Calculated properties

* Sc3Sb2Te in P6_3/mmc: DFT-PBEsol volume 24.6 A^3/atom
* fcc Pt, under uniaxial strain of -2.4% in the [001] direction: LAK volume 16.0 A^3/atom; vs expt.: unstrained Pt (Fm-3m): volume = 15.09 Å³/atom (diffraction)